Computed values

Q: What does PBEsol give for spinel CdSc₂S₄ (remark: without LO-TO splitting)?
A: The highest Γ-point phonon frequency is 372 1/cm.

Q: What does rigid-ion Morse (force field) give for SrFe₂ZrO₆ (P4/mmm) (under 3 GPa pressure)?
A: The volume is 11.0 Å3/atom.

Q: What does PBE give for ordered In₀.₂Al₀.₈P (R3m) (uniaxial strain ∥ [0001]: -1%)?
A: The average transverse strain is 0.214 %.

Q: What does vdW-DF-cx give for Fe2Sb (P4/nmm)?
A: The near-Fermi-level density of states (DOS, window half-width ≈ 0.2 eV) is 0.792 states/eV per atom, the spin polarization near the Fermi level is -32.42 % and the largest local spin magnetic moment μ_spin is 2.671 Bohr magnetons.

Task: estimate the PBE result for a sheet of AlPS4 (on the lattice of CrPS4).
Answer: calculated band gap 2.12 eV

Task: estimate the vdW-DF-cx result for Pb₃HfTi₂O₉ (P-3m1).
Answer: volume 12.8 Å3/atom

Q: What does GW (G0W0@PBE) give for GeSi3O8 (Pmmm)?
A: The calculated Eg^dir is 6.643 eV.

Q: What does PBEsol give for ZnTiH₆ (Imma) (remark: doubtful: it includes the strain energy of another functional's geometry)?
A: The heat of formation is 0.05 eV per atom.

Experimentally, Ba2ZnMoO6 (Fm-3m) has a highest zone-centre phonon of 785 cm⁻¹ (powder, Raman).
Task: estimate the SevenNet-0 (machine-learned potential) result for Ba2ZnMoO6 (Fm-3m) (remark: without LO-TO splitting).
Answer: highest Γ-point phonon frequency 757 1/cm

Experimentally, unstrained LaPdGa6 (P4/mmm) has a = 4.376, c = 7.923 Å (single crystal, single-crystal X-ray diffraction).
Q: What does PBE give for LaPdGa₆ (P4/mmm) ((110) biaxial strain, ε = -2.4%)?
A: The a-axis lattice constant is 4.451 angstrom, the c-axis length is 7.805 angstrom, the ρ_calc is 7.137 g/cc, the average nearest-neighbor distance is 2.639 angstrom, the shortest Pd–neighbor distance in the first coordination shell is 2.595 angstrom and the longest Pd–X distance (X = first-shell neighbor) is 2.595 angstrom.

Q: What does PBE give for a sheet of Ga₆Se₅S (remark: doubtful)?
A: The ionization potential (IP) is 5.85 eV.

Task: estimate the PBE result for Co2NiAgAl4 (Pmmm) (-1% uniaxial strain along [100]).
Answer: magnetic moment per atom 0.13 Bohr magnetons per atom

Q: What does r2SCAN give for V₅B₂Si T2 phase (+2% biaxial strain parallel to (001), zero out-of-plane strain)?
A: The near-Fermi-level density of states (DOS, window half-width ≈ 0.4 eV) is 0.457 states/eV per atom, the energy relative to the unstrained structure is 15.99 meV/atom and the average in-plane stress (tensile positive) is 11.08 GPa.

Q: What does PBEsol give for TlGaTi2S6 (Pmm2) (+0.8% biaxial strain in the (001) plane)?
A: The a-axis lattice constant is 4.822 angstrom and the ρ_calc is 4.124 g/cc.

Task: estimate the PBEsol result for ordered Sn₁.₅Ge₁.₅N₄ (R3).
Answer: effective mass of electrons 0.13 mₑ

Task: estimate the PBEsol result for Ba₃ZrTi₂Se₉ (P4mm).
Answer: near-Fermi-level density of states (DOS, window half-width ≈ 0.4 eV) 0.269 states/eV per atom

Q: What does GFN1-xTB (tight binding) give for V₄MoN₅ (R-3m) (remark: doubtful: it relaxed to a cell whose proportions differ from the given one's by over 8%)?
A: The C44 is 59.28 GPa and the νH is 0.412.

Q: What does WC give for LaAl2Ga2 (P-3m1)?
A: The near-Fermi-level density of states (DOS, window half-width ≈ 0.2 eV) is 0.504 states/eV per atom.

Q: What does PBEsol give for ordered Hg₀.₂₅Zn₀.₇₅Se₀.₅Te₀.₅ (Pmm2)?
A: The Debye temperature from elastic constants is 206.6 K.

Q: What does PBE give for Pb₂TiSnO₆ (Pmm2) (uniaxial strain ∥ [100]: +0.5%)?
A: The effective mass of electrons is 0.61 mₑ.

Q: What does HSE06 give for AlB₂N₃ (R32)?
A: The calculated band gap is 3.44 eV.

Q: What does PET-OMAD-S (machine-learned potential) give for LuGa₂AlO₆ (Cm) ((001) biaxial strain, ε = +3%)?
A: The volume is 11.9 Å3/atom.

Q: What does PBEsol give for Y₃In₂Al₃N₈ (Cm) ((001) biaxial strain, ε = -1.6%)?
A: The calculated Eg^dir is 1.306 eV.

Task: estimate the PBE result for ordered Ge₀.₁₈₇₅Si₀.₈₁₂₅ (Cm) ((001) biaxial strain, ε = +1.6%).
Answer: a-axis lattice constant 13.16 angstrom, cell parameter along the b axis 3.972 angstrom, c-axis length 13.43 angstrom, ρ_calc 2.807 g/cc, average nearest-neighbor distance 2.392 angstrom and shortest Ge–neighbor distance in the first coordination shell 2.432 angstrom

Q: What does HSE06 give for La2ScAlO6 (P-6m2) (on the lattice of Y2ScAlO6)?
A: The calculated Eg^dir is 5.106 eV.

Task: estimate the PET-OMat-S (machine-learned potential) result for IrCu₃ (C2/m).
Answer: lowest optical phonon frequency at Γ (imaginary shown as negative) 92.96 1/cm

Task: estimate the r2SCAN+SOC result for Tl2BC2 (I4/mmm).
Answer: heat of formation 1.14 eV per atom

Q: What does PBE+D3(BJ) give for ScNbAs₂Cl₂ (P-6m2)?
A: The a-axis lattice constant is 3.142 angstrom, the c-axis length is 13.94 angstrom, the ρ_calc is 4.995 g/cc and the average nearest-neighbor distance is 2.663 angstrom.

Q: What does r2SCAN give for In₅GaP₆ (P31m) (remark: doubtful)?
A: The average electronic part of the relative permittivity is 9.619.

Q: What does PW91 give for Sn4Ge9Si3 (P3m1) (+3% uniaxial strain along [0001])?
A: The energy relative to the unstrained structure is 8.356 meV/atom and the uniaxial stress σ (positive in tension) is 3.250 GPa.

Task: estimate the PET-MAD-S 1.6 (machine-learned potential) result for YAg₂AlH₈ (I-4).
Answer: bulk modulus B 52 GPa

Q: What does LAK give for Ba₂HfRuO₆ (P4/mmm) ((001) biaxial strain, ε = -0.8%) (remark: not the ground state)?
A: The magnetic moment per atom is 0.20 Bohr magnetons per atom.